At the GGA-PBE level, InAl$_2$YN$_4$ (P2/m, #10) shows a harmonic average of the effective mass of holes over crystal directions of 0.578 m₀.
According to PW91, Zn$_5$Mg$_3$S$_7$Se (P3m1, #156) (remark: doubtful: it includes the strain energy of another functional's geometry) has a formation energy of -1.1 eV/atom.
According to r2SCAN+D3(BJ), ordered InTe$_{0.5}$Se$_{0.5}$ (P3m1, #156) has an average electron effective mass of 0.10 m₀.
At the DFT-LDA level, CuPt-ordered InGaP2 (R3m) (+2% biaxial strain in the (0001) plane) (remark: without LO-TO splitting) shows a highest Γ-point phonon frequency of 355 cm-1. Measurements on unstrained InGaP2 (alloy, F-43m) find a highest zone-centre phonon of 372 cm⁻¹ (infrared transmission).
According to CHGNet 0.3.0 (machine-learned potential), beta-Pd$_3$Mg has a Hill-averaged shear modulus G$_H$ of 23.69 GPa, a polycrystalline Young's modulus (Hill) of 66.84 GPa, an elastic stiffness c11 of 139.5 GPa, an elastic stiffness c12 of 117.9 GPa, an elastic stiffness c44 of 39.78 GPa and a VRH Poisson's ratio of 0.411.
At the GGA-PBEsol level, Fe2AsBr (P-6m2) shows a volume per atom of 17 Å³/atom.
At the GGA-PBE level, Cr$_3$P (I$\bar{4}$2m, #121) shows a formation energy of -0.3 eV/atom. Experiment gives Cr3P (I-4) a formation enthalpy of -184 kJ/mol (give or take 0.017, at 298 K, from vapour pressures by Knudsen effusion).
According to HSE06@PBE, Zn2SSe (Cm) (+5.4% shear strain between [001] and [010]) has a calculated bandgap of 2.7 eV.